{"formula": "CuS", "sg": "P6₃mc", "expt.": "CuS (P63/mmc): volume = 17.04 Å³/atom (diffraction)", "xc": "r²SCAN", "volume [Å³ per atom]": 17.2}
{"formula": "EuZn2As2", "sg": "P-3m1", "xc": "r2SCAN+rVV10", "volume [Å³ per atom]": 21.3}
{"formula": "CsLuS₂", "sg": "R-3m", "xc": "r2SCAN+rVV10", "volume [Å³ per atom]": 27.3}
{"formula": "zinc-blende AlP", "sg": "F-43m", "xc": "HSE06+D3", "volume [Å³ per atom]": 19.9}
{"formula": "ReAlSi", "sg": "Cmcm", "xc": "r²SCAN", "volume [Å³ per atom]": 13.4}
{"formula": "CdHfO3", "sg": "R3c", "xc": "r²SCAN", "volume [Å³ per atom]": 12.8}
{"formula": "Si₁₇P₁₀S₃", "sg": "Pm", "xc": "r²SCAN", "volume [Å³ per atom]": 22.6}
{"formula": "Ca2YNbO6", "sg": "R3", "xc": "r²SCAN", "volume [Å³ per atom]": 13.7}
{"formula": "Li₂TeO₄", "sg": "P2", "expt.": "Li2TeO4 (P4122): volume = 10.82 Å³/atom (diffraction)", "xc": "r²SCAN", "volume [Å³ per atom]": 10.8}
{"formula": "SnO(SO4)", "sg": "C2/c", "xc": "r²SCAN", "volume [Å³ per atom]": 13.2}
{"formula": "Cs2YbI2Br2", "sg": "I4/mmm", "xc": "r2SCAN+rVV10", "volume [Å³ per atom]": 46.6}
{"formula": "La₂Th₄Tc₉Os₃", "sg": "R-3m", "xc": "GGA-PBE", "volume [Å³ per atom]": 19.5}